Simulation summary

GGA-PBEsol run on Nb3S4Se2, sheet finished: vacuum work function = 5.89 eV
GGA-PBE run on Ge2 Sn1 Te3 (space group No. 1), P1-ordered, unlike-pair fraction 56% finished: E_f = -0.15 eV per atom
GGA-PBEsol run on KLaSn2O6 (space group P4/mmm) finished: conduction-band effective mass = 0.21 m_e
EAM (force field) run on hcp Al (space group P63/mmc) finished: frequency of the lowest Γ-point optical mode (negative values denote imaginary frequencies) = 131.9 cm⁻¹
rSCAN run on Al1 As3 In2 (space group No. 156) (remark: doubtful: it includes the strain energy of another functional's geometry) finished: E_f = -0.44 eV per atom
r²SCAN run on cesium strontium chloride (space group No. 8), uniaxial strain ε = -1.5% along [100] finished: calculated min. direct gap = 5.912 eV
r²SCAN run on F11 Hf2 Mn1 Tl1 (space group No. 12) finished: calculated gap between occupied and unoccupied bands at the sampled k-points (may overestimate the band gap, reported as 0 below 0.1 eV) = 4.56 eV
PET-OMat-S+D3(BJ) (machine-learned potential) run on strontium lanthanum gallate (space group No. 107), (110) biaxial strain, ε = +0.75% finished: ΔE vs. the undeformed cell = 1.269 meV per atom, direction-averaged in-plane stress σip (positive for tension) = 1.981 GPa
GGA-PBEsol run on HgBa2Ca2Zn3O8 (space group P4/mmm) finished: cell parameter a = 3.953 angstrom, c lattice constant = 15.32 angstrom, density = 6.100 g/cc, average nearest-neighbor distance = 2.137 angstrom, smallest first-neighbour distance of mercury = 2.001 angstrom, longest Hg–X distance (X = first-shell neighbor) = 2.001 angstrom
GGA-PBEsol run on Pb2ZrGeO6 (space group Amm2), -3.6% biaxial strain in the (100) plane, other dimensions held finished: frequency of the lowest Γ-point optical mode (negative values denote imaginary frequencies) = 43.26 cm⁻¹, average electronic part of the relative permittivity = 6.213, static refractive index n(0) averaged over directions = 2.493
HSE run on Ga1 In2 P3 (space group No. 156) finished: calculated min. direct gap = 1.066 eV
GGA-PBE run on zinc metasilicate (space group No. 44), uniaxial strain ε = -3% along [010] finished: average volume per atom = 8.9 Å3/atom; vs lab value: unstrained ZnSiO3 (C2/c): volume 11.05 Å³/atom (diffraction)
HSE run on magnesium germanium nitride (space group No. 156), (0001) biaxial strain, ε = +0.5% finished: calculated band gap = 1.39 eV; vs lab value: MgGeN2 (Pna21): band gap 4.28 eV (film, optical transmittance)
rVV10 run on ordered AlTe0.25Se0.25S0.5 (space group No. 156), at 6 gigapascals finished: frequency of the lowest Γ-point optical mode (negative values denote imaginary frequencies) = 40.73 cm⁻¹
GGA-PBE run on Ge1 O7 Si1 Y2 (space group No. 8) finished: E_f = -2.93 eV per atom
MACE-MPA-0 (machine-learned potential) run on YGa2Al3N6 (space group Cm) finished: frequency of the lowest Γ-point optical mode (negative values denote imaginary frequencies) = 139.4 cm⁻¹
SCAN run on ordered MnGeSe1.5Te0.5 (space group No. 6), uniaxial strain ε = -2.4% along [100] finished: calculated band gap = 0.00 eV
GGA-PBE run on Mo2 Sn1 Te6 (space group No. 164) finished: calculated band gap = 0.00 eV
GGA-PBEsol run on MgVPBr (space group P4/mmm) finished: maximum atom-resolved spin moment = 2.551 Bohr magnetons
r²SCAN run on Cd3S2Se (space group P3m1) finished: conduction-band effective mass = 0.13 m_e
HSE run on ordered Ba0.5Sr0.5TiO3 (space group No. 123), [110]–[001] shear strain: +4.5% finished: calculated min. direct gap = 3.361 eV; vs lab value: Ba0.5Sr0.5TiO3 (alloy, Pm-3m): smallest direct gap 3.96 eV (film, optical transmittance)
GGA-PBE run on C4 Hf1 Mo1 Si2 (space group No. 156), (0001) biaxial strain, ε = -1% finished: average volume per atom = 12.3 Å3/atom
LDA run on O4 Ta1 W1 (space group No. 65), at 5 gigapascals finished: average volume per atom = 10.9 Å3/atom
optB86b-vdW run on C3 Ge1 Si2 (space group No. 12) finished: DOS within ~0.4 eV of EF = 0.174 states/eV per atom